crystal  symmetry  case  functional  remark  result  measured
Cu3In4  Cmmm, #65  -  hybrid DFT (HSE06)  doubtful: it includes the strain energy of another functional's geometry  ΔH_f 0.0 eV/atom  -
AgCuAl2O4  P-6m2  -  MACE-MPA-0 (machine-learned potential)  -  average volume per atom 11 Å^3/atom  -
Zr2InMg  P4/mmm, #123  -  DFT (PBEsol)  -  density of states within about 0.2 eV of the Fermi energy 0.893 states/eV per atom; mean carrier speed at the Fermi energy 3.198 10⁵ m/s; G_Hill 32.34 GPa; Young's modulus (Voigt–Reuss–Hill average) 85.79 GPa; C11 104.4 GPa; C12 84.00 GPa  -
AlSnS2  I4/mcm, #140  -  hybrid DFT (HSE06)  -  average volume per atom 24 Å^3/atom  -
Bi4Sb2S3  P-3m1, #164  +0.75% biaxial strain in the (0001) plane  r2SCAN+D3(BJ)  without LO-TO splitting  ω_max(Γ) 220 1/cm  -
MgRhCuGa  Pmmm, #47  -  mBEEF  -  density of states within about 0.2 eV of the Fermi energy 0.469 states/eV per atom; mean carrier speed at the Fermi energy 5.597 10⁵ m/s  -
La2NiSi3  Pmm2, #25  -  DFT (r2SCAN)  doubtful  EPC constant λ 0.375  -
Zn4SSe2Te  Pmm2, #25  +3.6% shear strain between [100] and [010]  Stillinger-Weber (force field)  -  strain energy E_s 2.373 meV/atom; shear stress 0.894 GPa  -
chalcopyrite MgGeP2  -  +0.75% shear strain between [100] and [001]  hybrid DFT (HSE06)  -  lowest zone-center optical phonon frequency (negative if imaginary) 115.0 1/cm  -
AsF4  P1  at 3 GPa  rVV10  -  average volume per atom 12 Å^3/atom  -
VTaNbC3  P4mm, #99  -  AM05  -  density of states within about 0.4 eV of the Fermi energy 0.453 states/eV per atom  -
Si-III  -  -  WC  -  average volume per atom 18 Å^3/atom  volume = 18.26 Å³/atom (diffraction)
Ge2N2O  Cmc21, #36  -  DFT (r2SCAN)  without LO-TO splitting  ω_max(Γ) 913 1/cm  -
LiO  P42/mnm, #136  +1.6% uniaxial strain along [100]  BLYP  -  lowest zone-center optical phonon frequency (negative if imaginary) 138.8 1/cm  -
SrGeF6  Fm-3m  +2.4% biaxial strain in the (111) plane, other dimensions held  DFT (PBEsol)  without LO-TO splitting  ω_max(Γ) 606 1/cm  -
Ba2N2Te  C2/m, #12  -  DFT (r2SCAN)  without LO-TO splitting  ω_max(Γ) 1585 1/cm  -
CaHfTiPt2  I-4m2, #119  -  DFT (PBEsol)  -  ρλ perpendicular to the c-axis 23.88 10⁻¹⁶ Ω m²; c-axis resistivity–mean free path product 17.17 10⁻¹⁶ Ω m²; ν_VRH 0.354; polycrystalline longitudinal sound velocity 4.096 km s⁻¹; polycrystalline transverse sound velocity 1.948 km s⁻¹; Debye temperature Θ_D from the average sound velocity 236.4 K  -
Pb5S4Te  P3m1, #156  -  hybrid DFT (HSE06)  -  computed bandgap energy 1.3 eV  -
CaCuAgSi2  I-4m2, #119  -  DFT (r2SCAN)  -  phonon-induced electrical resistivity parallel to the basal plane at room temperature 10.13 micro-ohm cm; phonon contribution to the c-axis resistivity at room temperature 6.826 micro-ohm cm; EPC constant λ 0.240; mean free path l_e of conduction electrons at room temperature 16.81 nm  -
TaTiGe2Si2  C2/m, #12  -  AM05  -  density of states within about 0.2 eV of the Fermi energy 0.490 states/eV per atom  -
Ga3AlAsSb3  Pmm2, #25  -  DFT (r2SCAN)  -  average volume per atom 27 Å^3/atom  -
Ga3Al2As5  I-4m2, #119  -  DFT (PBEsol)  -  average volume per atom 23 Å^3/atom  -
SrMgZrPt2  I-4m2, #119  -  r2SCAN+SOC  -  density of states within about 0.2 eV of the Fermi energy 0.669 states/eV per atom  -
Ag2PbTe3  Imm2, #44  -  DFT (PBEsol)  without LO-TO splitting  ω_max(Γ) 148 1/cm  -